First-principles data

In7Sb24AsS48 (Cm) by r2SCAN+rVV10 -> cell volume per atom 26.2 Å³ per atom
Mo2SeS3 (P3m1) by HSE06 -> theoretical minimum vertical gap between the valence and conduction bands 1.61 eV
(121)-oriented triclinic Be15NiO16 surface (P1) by r²SCAN -> surface formation energy 1.39 J/m^2
triclinic Ca4O11Ti4 (P1) by r²SCAN -> enthalpy of formation -3.30 eV/atom
hexagonal Ge3LaV (P63/mmc), compare: elements by LDA -> V_LDA 18.26 Å³ per atom, energy of formation ΔEf (DFT-LDA) -0.645 eV/atom, largest atomic magnetic moment in the local density approximation 0.00 μ_B
orthorhombic calcium thiogallate (CaGa2S4) (Imma) by DD-RSH-CAM with spin-orbit coupling -> theoretical bandgap energy 1.01 eV [measured: CaGa2S4 (orthorhombic, Fddd): band gap = 4.2 eV]
Sr16Cu7FeO28 (P1) by r2SCAN+U -> cell volume per atom 13.9 Å³ per atom
cubic calcium metatantalate by r²SCAN -> cell volume per atom 13.1 Å³ per atom [measured: CaTa2O6 (Pnma): volume = 12.41 Å³/atom (diffraction)]
(010)-oriented monoclinic BiCaLaO6Sr surface (Pc) by r²SCAN -> surface formation energy 1.07 J/m^2
(311)-oriented tetragonal CuGaTi2 surface (P4/mmm) by PBEsol -> work function Φ 4.01 eV
ScMg2Pt (Cmcm) by r²SCAN -> D_calc 6.00 g/cm³, formation energy with respect to competing phases 19 meV atom⁻¹, E_coh 3.98 eV/atom, N(EF) 0.50 per eV per atom
monoclinic zinc azide (Zn(N3)2) (P21/c), Na substituting for Zn (Na(Zn)) by the study of a defect (r2SCAN+rVV10, against HSE06's band edges) -> E_form (mid-gap Fermi level, growth conditions favoring the defect) -1.50 eV
(010)-oriented monoclinic O19Sr8V6 surface (C2/m) by r²SCAN -> surface formation energy 0.73 J/m^2
(130)-oriented orthorhombic GeSiZr surface (Cmcm) by r²SCAN -> surface formation energy 1.40 J/m^2
(001)-oriented monoclinic C3Hf4 surface (C2/m) by r²SCAN (remark: on (001), with the saddle 1.03 eV below the gas) -> r2SCAN H2O(g) dissociative chemisorption barrier 0.00 eV
tetragonal Fe2Si2Th (I4/mmm) by r²SCAN -> maximum local magnetic moment 2.31 μ_B, μ_0M_s 0.00 T, absolute spin polarisation at the Fermi level 0.00 %, FM stabilisation energy against the most favourable competing order -43 meV per magnetic atom